Calculated properties

GaAm2SbO7 in #74, Sb-121 Mossbauer data by DFT (r2SCAN) → Sb Mössbauer isomer shift with respect to InSb 7.67 mm/s, eQV_zz(Sb) -5.55 mm/s, electric field gradient V_zz at Sb 12.7 ×10²¹ V/m², EFG asymmetry parameter η at the Sb site 0.29
YScMg2 in #123 by DFT (r2SCAN) → reflectivity at 450 nm 57 %, reflectivity at 550 nm 53 %, reflectivity at 633 nm 56 %, reflectivity at 650 nm 56 %
PdPTe in #60 by r2SCAN+rVV10 → hull distance 87 meV atom⁻¹, energy of cohesion 3.83 eV/atom, density ρ 6.61 g/cm^3, DFT+SOC formation energy -0.328 eV/atom
Mn5CrO12 in C2/m by r2SCAN+U+rVV10 → E_f -1.78 eV/atom
LuInO3 in #62 by r2SCAN shifted to the HSE06 gap → E_onset (direct absorption, α = 1/μm) 4.56 eV, calculated blueshift of the absorption onset from the bandgap 0.45 eV, E_onset (direct absorption, α = 10/μm) 5.32 eV, direct absorption coefficient at 589 nm 0.00 per μm, ideal PCE at 0.5 μm absorber thickness (direct transitions only) 0.0 %
LaIr2Ge2 in #139 by DFT (r2SCAN) → ρλ along the worst axis 30.7 ×10⁻¹⁶ Ω m²
SrLaRh2Ga4 in #38 by DFT (r2SCAN) → volume 20.5 A^3/atom
Cr2O(PO4) in #15 by hybrid DFT (HSE06) → largest sphere-integrated Cr moment magnitude 3.07 μB
Dy2CoGa8 in P4/mmm by DFT (r2SCAN) → D(E_F) 0.32 per eV per atom
Ir2ZnB in #63 by DFT (r2SCAN) → B_0 249 GPa
Cu2Au5Al in #55 by DFT (r2SCAN) → lightness (L*) 83, colour parameter a* 6, CIELAB b* 8, C* value in CIELAB color space 10
Fe3TeO8 in #3 by r2SCAN+U → 2p orbital population per O atom (occupied states) 5.1, DOS-weighted average of E − E_VBM over occupied O 2p states -2.95 eV
Sr2CdAsP in #36 by hybrid DFT (HSE06) → calculated bandgap 1.48 eV
LaCo2Ni3 in #51 by DFT (r2SCAN) → average Bader volume per La atom 19.5 Å³, average Bader volume per Co atom 12.6 Å³, average Bader volume per Ni atom 13.9 Å³
Al2BiP in #122 by r2SCAN+rVV10 → C11 100 GPa, C12 47.9 GPa, C13 50.4 GPa, C33 98.1 GPa, C44 49.1 GPa, C66 46.9 GPa
Ca7Mg2N6 in #12 by DFT (r2SCAN) → band gap pressure coefficient 37.5 meV/GPa, calculated band gap volume deformation potential -2.99 eV, calculated change in the smallest direct energy gap per unit volumetric strain -2.68 eV, modulus of hydrostatic compression 79.7 GPa
CaMnRuO6 in P312 by r2SCAN+U → volume 12.1 A^3/atom
Mg2Fe7O12 in #15 by r2SCAN+U → net magnetic moment μ 0.19 μB/atom
La5CuGa4 in #123 by DFT (r2SCAN) → Im ε_inter at ħω = 0.5 eV 39, Im ε_inter at ħω = 0.75 eV 40, Im ε_inter at ħω = 1 eV 44, Im ε_inter at ħω = 1.25 eV 42, Im ε_inter at ħω = 1.5 eV 33, Im ε_inter at ħω = 2 eV 24
Sr2CuRuO6 in #12 by DFT (r2SCAN) → nearest-neighbour Ru–O distance 1.94 Å, nearest-neighbour Cu–O distance 1.98 Å, nearest-neighbour Sr–O distance 2.49 Å
Bi2Te2Se in #11 by r2SCAN+rVV10 → B_0 35 GPa [measured: Bi2Te2Se (alloy, R-3m): bulk modulus 38.3 GPa (synchrotron powder diffraction)]
CaV3(P2O7)2 in #14 by hybrid DFT (HSE06) → largest sphere-integrated V moment magnitude 2.26 μB
La2AgAu3 in #44 by DFT (r2SCAN) → width of the photon-energy range with hyperbolic dispersion 0.00 eV, mean ε2 over 800–2500 nm (interband only, no Drude term) 34
Cu3Sc2(SeO3)6 in #14 by r2SCAN+U → volume 14.3 A^3/atom
TlSbCl4 in #14 by r2SCAN+rVV10 → 6s orbital population per Tl atom (occupied states) 2.0, DOS-weighted average of E − E_VBM over occupied Tl 6s states -2.92 eV, 6p orbital population per Tl atom (occupied states) 0.7, 5s orbital population per Sb atom (occupied states) 1.9, DOS-weighted average of E − E_VBM over occupied Sb 5s states -7.21 eV, 5p orbital population per Sb atom (occupied states) 2.0
GeVSe4 in #10 by r2SCAN+rVV10 → net magnetic moment μ 0.00 μB/atom
CrZn2 in #12 by DFT (r2SCAN) → E_f -0.01 eV/atom
BaIr2 in #191 by DFT (r2SCAN) → E_f -0.16 eV/atom
Ti5TaC3 in #12 by DFT (r2SCAN) → D(E_F) with spin-orbit interaction 0.53 per eV per atom, cohesive energy E_c including the spin-orbit interaction 6.68 eV/atom
Sr2CoH5 in #107 by DFT (r2SCAN) → hull distance 38 meV atom⁻¹, energy of cohesion 3.03 eV/atom, density ρ 3.88 g/cm^3
Ag2CoAlF7 in #2 by r2SCAN+U → C11 126 GPa, C12 63.1 GPa, C13 57.8 GPa, C22 129 GPa, C23 54.7 GPa, C33 121 GPa
Ba2TiVO6 in #139 by r2SCAN+U → E_f -3.14 eV/atom